compound  symmetry  system  method  remark  magnetization M [μ_B/atom]  experiment
rhombohedral iron palladium  R-3m, rhombohedral  biaxial ε∥ = -1%, (10-10) plane  DFT-LDA  -  1.57  unstrained Fe0.5Pd0.5 (alloy, Fm-3m): saturation moment per atom 1.586 μB
tetragonal Na2Ti2Sb2O  I4/mmm, tetragonal  biaxial ε∥ = -1.2%, (001) plane  DFT (PBE)  -  0.05  -
NaMnVF6  P42nm  +0.5% biaxial strain in the (001) plane  DFT (PBEsol)  -  0.78  -
tetragonal TiVO4  I-4m2, tetragonal  -  RPBE  -  0.17  -
trigonal MnNbAs2  P-3m1, trigonal  -  DFT (PBEsol)  -  0.53  -
rhombohedral silver chromium diselenide  R3m, rhombohedral  ferromagnetic (10-10) sheets with alternating magnetization  DFT-LDA  -  0.00  AgCrSe2 (hexagonal delafossite-type, polar R3m): saturation moment per atom 0.7 μB (single crystal, in a saturating field, pulsed-field magnetization)
Rb2ZnCuCl6  P-3m1  -  DFT (PBEsol)  -  0.10  -
tetragonal VMnN  I4_1md, tetragonal  under uniaxial strain of +4.5% in the [100] direction, other dimensions fixed  DFT (PBE)  doubtful  0.35  -